Simulation summary

We ran HSE06+D3 on BiCuOI2 [P4/nmm, no. 129] and found that its average volume per atom is 23.8 Å3/atom.
When Y2WO6 [C2/c, no. 15] is calculated with r2SCAN meta-GGA, the average volume per atom is 12.7 Å3/atom. In experiments on Y2WO6 (P212121), the volume is 13.01 Å³/atom (diffraction).
We ran r2SCAN+rVV10 on Cs3In2B4N4 [P3m1] and found that its average volume per atom is 28.8 Å3/atom.
When Mn5O6(TeO3)2 [P-1] is calculated with r2SCAN+U+rVV10, the average volume per atom is 12.8 Å3/atom.
We ran r2SCAN meta-GGA on ZnWN2 [P63/mmc] and found that its average volume per atom is 9.9 Å3/atom.
When K2Ti3O7 [P21/m, no. 11] is calculated with r2SCAN meta-GGA, the average volume per atom is 13.3 Å3/atom.
We ran r2SCAN meta-GGA on Cd2ZnBeSe4 [I-4, no. 82] and found that its average volume per atom is 23.8 Å3/atom.
We ran r2SCAN meta-GGA on NaZr2O2 [R-3m] and found that its average volume per atom is 14.8 Å3/atom.